crystal	space group	case	method	remark	result	measured
C	Fd-3m	-	vdW-DF3-opt2	-	bulk modulus 441 GPa	bulk modulus 442 GPa (cubic, 298 K)
AgAuTe4	P2/c, monoclinic	-	SCAN	the same as without the splitting, since it is a metal in SCAN	highest phonon at Γ with LO-TO splitting 176 cm⁻¹	-
δ′-LiAl3	Pm-3m, cubic	-	r²SCAN	-	elastic constant C33 148 GPa; elastic constant C44 46.1 GPa; elastic constant C66 46.1 GPa	-
YAG (Y3Al5O12)	Ia-3d	-	vdW-DF3-opt2	-	energy of formation -3.52 eV per atom	formation enthalpy -3.719 eV/atom (298 K, calorimetry)
normal spinel magnesium aluminate	-	-	HSEsol	of the electrons alone, at long wavelengths	refractive index 1.70; birefringence 0.000	refractive index 1.71 (spinel, single crystal, at 589 nm, refractometer)
iron disilicide	Cmce, orthorhombic	-	vdW-DF2	-	lattice constant a 10.126 Å; lattice constant b 7.887 Å; lattice constant c 7.978 Å	a = 9.863, b = 7.791, c = 7.833 Å (diffraction, on the paper's own axes)
gamma-Ni31Si12	-	-	HSE06	-	energy of formation -0.46 eV per atom	formation enthalpy -1850 kJ/mol
trogtalite (cobalt diselenide)	-	-	PBE+U	-	longitudinal speed of sound 4.35 km/s; transverse speed of sound 2.45 km/s; Debye temperature 310 K	Debye temperature 345 K (calorimetric, low-temperature specific heat)
half-Heusler ZrNiSn	F-43m	-	rev-vdW-DF2	-	bulk modulus 128 GPa	-
CsBi3Se5	Pnma, orthorhombic	-	r2SCAN+D3	-	computed band gap 1.27 eV	-
spinel CdCr2Se4	Fd-3m	-	revTPSS	-	elastic constant C33 91.8 GPa; elastic constant C44 33.1 GPa; elastic constant C66 33.1 GPa	-
L12 NbRh3	-	-	optB86b-vdW	-	bulk modulus 269 GPa	-
beta-NiGa	-	-	BEEF-vdW	-	volume 12.7 Å³ per atom	volume 12.02 Å³/atom (diffraction)
CaZn2	Imma, orthorhombic	-	r2SCAN+D3	-	energy of formation -0.31 eV per atom	formation enthalpy -22.5 kcal/mol (298 K)
lithium trihydrogen selenite	Pc, monoclinic	-	B3LYP	it relaxed far from the starting structure	computed band gap 6.27 eV	optical gap 4.9 eV (single crystal, 298 K, approximate value, optical absorption edge)
palladium(II) selenide	P42/mbc, tetragonal	structure relaxed at the r²SCAN level	r2SCANh	-	computed least direct gap 0.93 eV	-